Computed values

crystal; space group; case; functional; result; measured
Al2Ga2N3As; Pm; -; r2SCAN; "a 5.447 Å; cell length b 3.340 Å; c 5.824 Å; ρ_calc 4.863 g/cm3; mean NN distance 1.997 Å; β angle of the conventional unit cell 90.53 degrees"; -
ZnAgAu2; P4/mmm; at 8 GPa; r2SCAN; "a 2.921 Å; c 7.334 Å; ρ_calc 15.05 g/cm3; mean NN distance 2.714 Å; minimum first-shell distance around Au 2.663 Å; maximum distance from Au to its first-shell neighbors 2.921 Å"; -
TaCu3S2Te2; Cmm2; at 6 GPa; r2SCAN; "a 7.774 Å; cell length b 7.888 Å; c 5.456 Å; ρ_calc 6.858 g/cm3; mean NN distance 2.354 Å; minimum first-shell distance around S 2.293 Å"; -
gamma-germanium monoselenide; P63mc; -; r²SCAN+rVV10; "a 3.753 Å; c 15.55 Å; ρ_calc 5.308 g/cm3; mean NN distance 2.547 Å"; "GeSe (P63mc): a = 3.73 Å (nanostructure, electron diffraction and STEM); GeSe (Pnma): density = 5.6 g/cm³"